Simulation summary

We ran r²SCAN+rVV10 on monoclinic AuIrTe4 [P2/m, No. 10] and found that its formation energy is -0.2 eV per atom. We ran r²SCAN on ErCoSn [Pnma] and found that its volume is 20 Å³ per atom. When it is measured, the volume is 19.81 Å³/atom (diffraction). We ran r²SCAN on tetragonal MgHf2Pd9 [P4/mmm, No. 123] and found that its unscreened plasma energy of free electrons is 3.95 eV, its least unscreened plasma energy over polarisations is 3.03 eV, its lowest plasmon is 9.35 eV, its sunlight absorbed by an opaque piece is 46 %, its daylight through a 10 nm film is 11 % and its width of hyperbolic range is 0.00 eV. We ran r²SCAN+rVV10 on monoclinic Cs4B2S5 [Cm, No. 8] and found that its volume is 34 Å³ per atom.